First-principles data

When the (11-20) surface of RbLaSe2 (R-3m) (13.2 Å thick film) is calculated with GGA-PBEsol, the ionisation energy is 4.3 eV.
When CrMnPd6 (P4/mmm) is calculated with GGA-PBEsol, the density of states N(E) averaged over approximately EF ± 0.4 eV is 1.163 states/eV per atom, the spin polarization ratio near the Fermi energy is 37.83 % and the maximum local spin moment is 3.889 μ_B.
When the (100) surface of BaGa3Al (I4mm) (11.4 Å thick film) is calculated with r²SCAN (remark: doubtful), the density of states N(E) averaged over approximately EF ± 0.2 eV is 0.457 states/eV per atom.
When PtAuB2 (F222) is calculated with MACE-MPA-0 (machine-learned potential) (remark: doubtful: the cell and its end members may not have kept one structure), the alloy formation enthalpy from the I4/mmm parent compounds PtB and AuB is 28.19 meV per atom.
We ran DD-RSH-CAM on CdSb6S8I4 (P-1) (remark: doubtful: this method may have relaxed the cell to another structure than the given one) and found that its computed largest spacing between adjacent energy levels near the Fermi level is 2.021 eV and its computed occupied-unoccupied gap is 2.021 eV.
When a neutral Ca vacancy in CaPt2Ga2 (P4/nmm) (30-atom cell) is calculated with r2SCAN+SOC, the density of states N(E) averaged over approximately EF ± 0.4 eV is 0.393 states/eV per atom.
We ran GGA-PBEsol on Ga2SeTe2 (Cm) and found that its density of states N(E) averaged over approximately EF ± 0.4 eV is 0.121 states/eV per atom.
When TaWNi12Ga2 (I4/mmm) is calculated with WC, the density of states N(E) averaged over approximately EF ± 0.4 eV is 0.558 states/eV per atom.
We ran LDA on wolframite-type MgMoO4 (P2/c) and found that its computed largest spacing between adjacent energy levels near the Fermi level is 2.638 eV and its computed occupied-unoccupied gap is 2.638 eV. In experiments on MgMoO4 (C2/m), the optical gap is 4.97 eV (the energy at which the edge's Urbach tails converge, from 100 to 500 K, by optical absorption, on a single crystal).
We ran GGA-PBEsol on the (11-20) surface of Sc2CS (P63/mmc) (5.1 Å film) and found that its specific surface energy is 2.0 J m⁻².
When the (001) surface of clinopyroxene CaZnGe2O6 (C2/c) (5.2 Å film) is calculated with GGA-PBEsol (remark: doubtful: this method may have relaxed the cell to another structure than the given one), the computed band gap is 2.4 eV.
When the (010) surface of TiFeSi (Pnma) (7.7 Å thick film) is calculated with r²SCAN, the work function Φ is 4.7 eV.
When MnIr2Co (I-4m2) is calculated with mBEEF, the net magnetic moment μ is 1.1 μB per atom.
We ran EAM (force field) on FeCo7 (P-6m2) and found that its volume is 11 Å3/atom.
We ran WC on Ba5SrLa2In8 (I4/mmm) (remark: doubtful: it includes the strain energy of another functional's geometry) and found that its formation energy per atom is -0.5 eV/atom.
We ran r²SCAN on the (010) surface of ZrO2 (C2/m) (16.3 Å thick film) and found that its ionisation energy is 6.7 eV.
We ran HSE06 on neutral O at an interstitial site in CdZn7S7Se (P3m1) (relative to the pure elements, supercell of 48 atoms) and found that its formation enthalpy is 0.1 eV.
When the (100) surface of Sc5NO5 (C2/m) (14.0 Å thick film) is calculated with LDA, the work function Φ is 2.7 eV.
When a S dopant on a Te site (next to 3 As) in Sn2As2Te5 (P-3m1) (1 of 20 replaced) is calculated with PET-MAD-S 1.6 (machine-learned potential) (remark: doubtful: it includes the strain energy of another functional's geometry), the substitutional energy is 0.0 eV.
We ran GGA-PBEsol on the (100) surface of RaSr2F6 (I4/mmm) (8.4 Å thick film) and found that its electron affinity is 1.0 eV.
We ran r2SCAN+D3(BJ)-ATM on the (11-20) surface of RbScS2 (R-3m) (11.4 Å thick film) and found that its computed minimum direct band gap is 2.213 eV.
When the (010) surface of InGeTe3 (P21/m) (4.2 Å thick film) is calculated with HSE06, the computed band gap is 0.0 eV.
When the (010) surface of Ta2WMo2 (Fmm2) (6.8 Å thick film) is calculated with optB88-vdW, the work function Φ is 5.0 eV.
We ran SCAN on MoWRu6Ge8 (R3) (remark: doubtful: it includes the strain energy of another functional's geometry) and found that its alloy formation enthalpy from the R3 parent compounds WRu3Ge4 and MoRu3Ge4 is -3.471 meV per atom.
We ran r²SCAN on the (11-20) surface of YScCSe (P63mc) (3.6 Å film) and found that its mean nearest-neighbour distance is 2.289 Å, its extent of the slab's atomic coordinates along the surface normal is 2.531 Å and its minimum interatomic distance is 2.090 Å.
When Ni3CuSn3 (Cm) is calculated with GGA-PBEsol, the Debye temperature derived from elastic moduli is 278.9 K.
We ran PET-OMat-S (machine-learned potential) on a neutral Al interstitial in Ga4Al2PAs5 (P1) (24-atom cell, from the pure elements) and found that its formation enthalpy is 2.2 eV.
When the (0001) surface of Ta2Nb5 (R-3m) (13.3 Å thick film) is calculated with HSE06, the computed band gap is 0.0 eV.
We ran optB88-vdW on a slab model of the (11-20) surface of SrHgO2 (about 12 Å thick, with cadmium in place of the outermost mercury) and found that its electron affinity is 2.3 eV.
When the neutral Cd vacancy (site 2 of 2) in Mg3Cd2ZnSe6 (P3m1) (relative to the pure elements, supercell of 48 atoms) is calculated with GGA-PBEsol (remark: doubtful), the formation enthalpy is 3.3 eV.
We ran HSE06 on the (001) surface of Nb2MoGe6 (C222) (6.7 Å film) and found that its computed band gap is 0.0 eV.
We ran r2SCAN+SOC on Pd5Au4Ag2 (P-1) (remark: doubtful: it includes the strain energy of another functional's geometry) and found that its formation energy per atom is -0.1 eV/atom.